* LaIrBN (P4/nmm, No. 129): r2SCAN (ρλ)_max (worst transport axis) 31.8 ×10⁻¹⁶ Ω m²
* CaHPO<sub>3</sub>·H<sub>2</sub>O (P2<sub>1</sub>/c, No. 14): r2SCAN+rVV10 density of states effective mass of holes 11 m_e, hole effective density of states (Nv) at 300 K 9.2e+20 per cm³, valence-band separation E<sub>v1</sub> − E<sub>v2</sub> 0.00 eV
* Ca5Ag3 (P63/mcm): r2SCAN cell volume per atom 29.7 Å3/atom; vs measured: Ca5Ag3 (I4/mcm): volume = 30.32 Å³/atom (diffraction)
* Sr<sub>2</sub>Ag (C2/m, No. 12): r2SCAN zz component of the Ag electric-field-gradient tensor in its principal axis system -3.81 ×10²¹ V/m², asymmetry parameter η of the Ag EFG tensor 0.88
* AgHfCl<sub>6</sub> (C2/m, No. 12): r2SCAN+rVV10 m<sub>h</sub>* at 10° from [10−1] 3.7 m_e, hole eff. mass (b direction) 4.7 m_e, m<sub>h</sub>* at 14° from [101] 11 m_e
* cubic perovskite AgMgF3 (Pm-3m): r2SCAN minimum magnesium–fluorine bond distance d<sub>min</sub> 1.96 Å, minimum silver–fluorine bond distance d<sub>min</sub> 2.77 Å
* Rh5In4Ga (P4/mmm): r2SCAN (remark: metallic, and in good metals electrons carry most of the heat) bulk modulus divided by modulus of rigidity 2.61, compressional wave velocity 4.96 km/s, shear sound velocity 2.50 km/s, mean sound velocity v<sub>m</sub> 2.80 km/s, Debye characteristic temperature 332 K, κ<sub>ph</sub>,min 0.88 W/m·K
* rhombohedral cobalt zirconium hexafluoride: r2SCAN+U E_above_hull 21 meV per atom, mass density 3.63 g/cm^3
* triiron carbide (P6<sub>3</sub>22, No. 182): r2SCAN Bader volume averaged over Fe sites 10.6 Å3, Bader volume averaged over C sites 8.9 Å3
* monoclinic Sn2MnNaCl8 (P2/m, no. 10): HSE06 largest absolute integrated magnetization in any Mn atomic sphere 4.42 μB, largest absolute integrated magnetization in any Sn atomic sphere 0.10 μB
* K3Na8Fe(NO3)2(SO4)6·6H2O (R-3): HSE06 calculated bandgap energy 3.77 eV
* rock-salt strontium monotelluride (Fm-3m, No. 225): GW (G0W0@r2SCAN) calculated bandgap energy 3.30 eV; vs measured: smallest direct gap = 3.6 eV (optical spectroscopy)
* C<sub>9</sub>H<sub>10</sub>AgNO<sub>2</sub> (P2<sub>1</sub>, No. 4): r2SCAN+rVV10 E_above_hull 170 meV per atom, cohesive energy E<sub>c</sub> 4.84 eV/atom, mass density 2.14 g/cm^3
* Ti<sub>3</sub>Fe<sub>2</sub>Ga (P4/mmm, No. 123): r2SCAN position of the reflectivity dip 420 nm, reflectivity at the dip 49 %
* arsenic(V) fluoride (I4/m, No. 87): r2SCAN+rVV10 m<sub>e</sub>* 0.98 m_e
* orthorhombic BiIrMg3 (Pmma, no. 51): r2SCAN absorptive part of the interband relative permittivity at 3 eV 15, absorptive part of the interband relative permittivity at 5 eV 6.6